Computed values

Crystal & Space group & Case & Theory & Remark & Calculated band gap [eV] & experiment \\
\hline
Fe₂CoNi & P2/m, no. 10 & - & SCAN & - & 0.00 & - \\
InGa2As3 & I-4m2 & -1.2% biaxial strain in the (001) plane & PBE+D3(BJ) & doubtful: the gap is so narrow that the bands may be crossed or inverted & 0.07 & - \\
KNaGa₂O₄ & C2/m, no. 12 & - & HSE06@PBE & - & 4.67 & - \\
Pb₂SeTe & Pm, no. 6 & - & MS2 & - & 0.40 & PbSe0.5Te0.5 (alloy, Fm-3m): band gap = 0.3 eV (300 K, optical gap) \\
Ga₂AlPAs₂ & Imm2, no. 44 & - & r2SCAN meta-GGA & - & 1.61 & - \\
MgCdZnO₃ & P3m1, no. 156 & +1% biaxial strain in the (11-20) plane & HSE06@PBE & - & 2.61 & - \\
Cu2O & Pn-3m & - & DFT (PBE) & - & 0.55 & band gap = 2.0 eV (0 K) \\
Rh₂Ni₃Al₁₀ & P4/mmm, no. 123 & +4.5% biaxial strain in the (001) plane & revPBE & - & 0.00 & - \\
Ti₅Ge₃ & P6₃/mcm, no. 193 & -3% uniaxial strain along [1-100] & r2SCAN meta-GGA & - & 0.00 & unstrained Ti5Ge3 (P63/mcm): band gap = 0 eV (metallic, no gap) \\
BaGeO2S & P4/mmm & at 10 GPa & DFT (PBE) & - & 0.00 & - \\
InGaN2 & P3m1 & - & PW91 & - & 0.38 & In0.5Ga0.5N (alloy, wurtzite, P63mc): band gap = 1.75 eV (film, 295 K, optical absorption) \\
InGaP₂ & P-4m2, no. 115 & on the lattice of InGaAs2 & HSE06+D3(BJ) & - & 0.77 & unstrained InGaP2 (alloy, F-43m): band gap = 1.9 eV (295 K) \\
TiMoRu2 & P4/mmm & - & DFT (PBE) & - & 0.00 & - \\
InGaAlSb₃ & Imm2, no. 44 & - & r2SCAN meta-GGA & - & 0.62 & - \\
alpha-MgCl2 & R-3m & +1.2% biaxial strain in the (0001) plane & HSE06@PBE & - & 6.78 & unstrained MgCl2 (R-3m): band gap = 9.2 eV \\
Ga₂AlN₃ & P-3m1, no. 164 & at 8 GPa & HSE06@PBE & - & 2.89 & Ga2AlN3 (alloy, P63mc): band gap = 4.09 eV (film, photoluminescence peak) \\
rhombohedral LaAlO₃ & - & - & PBE0@PBE & - & 6.69 & band gap = 5.6 eV (single crystal, optical measurement) \\
ScInN₂ & Pmn2₁, no. 31 & +2.4% uniaxial strain along [001] & r2SCAN meta-GGA & - & 1.78 & - \\
NaCl-type TlI & - & - & GW (G0W0 from PBE) & - & 3.30 & TlI (Cmcm): band gap = 2.79 eV \\
SnGeSi & Cm, no. 8 & +2.4% biaxial strain in the (100) plane, other dimensions held & DFT (PBE) & - & 0.00 & - \\
anatase-type SnO2 & I41/amd & at 9 GPa & HSE06@PBE & - & 3.77 & SnO2 (rutile, P42/mnm) at ambient pressure: band gap = 3.8 eV (powder, UV-vis-NIR diffuse reflectance) \\
Cs₂RbInF₆ & Fm-3m, no. 225 & - & PBE0 & - & 8.34 & - \\
In4SbP3 & P-43m & on the lattice of In4SbAs3 & r2SCAN+D3(BJ)-ATM & doubtful: the gap is so narrow that the bands may be crossed or inverted & 0.10 & - \\
HfZr2GeO8 & P-4m2 & - & mBJ & - & 2.49 & - \\
HfTi₃Si₄ & Pm, no. 6 & +3% uniaxial strain along [010] & r2SCAN meta-GGA & - & 0.00 & - \\
MgAgN & Pnma, no. 62 & - & r2SCAN+rVV10 & - & 0.00 & - \\
NbWSSe₃ & P3m1, no. 156 & +0.5% biaxial strain in the (0001) plane & DFT-LDA & - & 0.00 & - \\
YH₂F & P4/mmm, no. 123 & - & optB88-vdW & - & 2.50 & - \\
VNbO₄ & Cmmm, no. 65 & -4.5% uniaxial strain along [100] & DFT (PBEsol) & - & 0.00 & - \\
InGaO₃ & Cm, no. 8 & - & PBE0@PBE & - & 3.72 & InGaO3 (β-Ga2O3 type, C2/m): band gap = 3.3 eV (approximate) \\
SrTiNi₂Bi₂ & R3m, no. 160 & -1.6% biaxial strain in the (0001) plane & DFT-LDA & - & 0.00 & - \\
Y₂Al₂GeSi & Amm2, no. 38 & - & DFT (PBEsol) & - & 0.00 & - \\